rhombohedral BGaS3 (R-3c) by r2SCAN => shear modulus μ 34 GPa, elastic modulus 90 GPa
Si3As4 (P-43m) by HSE06 => computed Eg^dir 1.02 eV
tetragonal ordered Cd0.5Zn0.5O (P-4m2) by r2SCAN => shear modulus μ 25 GPa, elastic modulus 71 GPa
cubic Fe4GeTi3 (Im-3m) by PBEsol => formation energy per atom -0.5 eV per atom
rhombohedral FeMnO6Sc2 (R3m) by r2SCAN+U => bulk elastic modulus 191 GPa
orthorhombic CoLaNi4 (Cmmm), (110)-oriented surface by r2SCAN => E_surf 1.7 J m-2
tetragonal Cd3P2S2Sn (I-42d) by r2SCAN+rVV10 => formation energy per atom -0.5 eV per atom
tetragonal CoPd2Ti (P4/mmm) by PBEsol => net magnetization 0.2 Bohr magnetons per atom
tetragonal FeNbRh2 (I4/mmm) by r2SCAN => maximum local magnetic moment 3.10 μB, saturation magnetization 0.00 T, abs((N_↑ − N_↓)/(N_↑ + N_↓)) at EF 0.00 %, energy advantage of parallel spin alignment over the best alternative arrangement -28.1 meV per magnetic atom
triclinic BaGa2GeTe5 (P-1) by r2SCAN => computed Eg^dir 0.53 eV
tetragonal iron disulfide (I-42d) by r2SCAN+rVV10 => mean atomic volume 20 Å³ per atom [lab value: FeS2 (Pa-3): volume = 13.24 Å³/atom (diffraction)]
tetragonal magnesium germanium phosphide (I-42d) by r2SCAN+rVV10 => computed energy gap 1.6 eV [lab value: MgGeP2 (sphalerite, F-43m): band gap = 2.0 eV]
orthorhombic IrO4Si (Cmcm) by r2SCAN => maximum local magnetic moment 0.39 μB, saturation magnetization 0.00 T, energy advantage of parallel spin alignment over the best alternative arrangement -5 meV per magnetic atom
SrHfS4 (C2/m) by r2SCAN+rVV10 => net magnetization 0.0 Bohr magnetons per atom
monoclinic HfO4Pb (P2/c) by r2SCAN => formation energy per atom -2.3 eV per atom
cubic magnesium selenide (I-43m) by r2SCAN+rVV10 => shear modulus μ 7 GPa, elastic modulus 19 GPa
FrMoO3F (P4bm) by HSE06 => computed Eg^dir 3.03 eV
tetragonal Al3Co2 (I4/mmm) by r2SCAN => bulk elastic modulus 161 GPa
NbAsS5 (P-1) by r2SCAN+rVV10 => mean atomic volume 23 Å³ per atom
hexagonal lead sulfide (P6_3/mmc) by r2SCAN+rVV10 => density 7.49 g/cc, formation energy ΔEcp relative to the most competing phases 68 meV per atom, cohesive energy Ec 3.69 eV per atom [lab value: PbS (Fm-3m): density = 7.5 g/cm³ (300 K), cohesive energy = 137 kcal/mol]
triclinic B2CoO5Zn (P-1) by r2SCAN+U => mean atomic volume 10 Å³ per atom
Sr2RhO5 (Pnma) by r2SCAN => formation energy per atom -1.9 eV per atom
tetragonal AlW4 (I4/m) by r2SCAN => mean atomic volume 16 Å³ per atom
monoclinic Hf3P2S3 (C2/m), ISPIN = 1 by r2SCAN+rVV10 => density 6.96 g/cc, cohesive energy Ec 5.99 eV per atom, Fermi-level density of states 0.282 per eV per atom
tetragonal Mn2RhTi (P4/mmm) by r2SCAN (remark: the magnetic order is undecided) => net magnetization 0.5 Bohr magnetons per atom
monoclinic In2PtTe5 (C2/m) by r2SCAN+rVV10 => density 7.56 g/cc, formation energy ΔEcp relative to the most competing phases 102 meV per atom, cohesive energy Ec 3.31 eV per atom, Fermi-level density of states 0.32 per eV per atom
rhombohedral Ge6Ni (R-3m) by r2SCAN => formation energy ΔEcp relative to the most competing phases 67 meV per atom
monoclinic BiCl5Sn (Cc) by r2SCAN+rVV10 => mean atomic volume 26 Å³ per atom
monoclinic vanadium pentoxide (P2_1/c) by HSE06 => computed Eg^dir 3.18 eV [lab value: V2O5 (Pmmn): smallest direct gap = 2.3 eV (powder, diffuse reflectance)]
tetragonal BiO3Ti (P4_12_12) by r2SCAN+U+rVV10 => formation energy per atom -2.4 eV per atom
tetragonal Ba8CuO24W3Y4 (I4/mmm) by a test of r2SCAN+U's magnetic order (no splitting calculated) (remark: not an altermagnet) => HSE06-calculated average altermagnetic (AM) splitting of opposite-spin bands 0.000 eV
tetragonal La2O5Pt (I4/mcm) by r2SCAN => mean atomic volume 16 Å³ per atom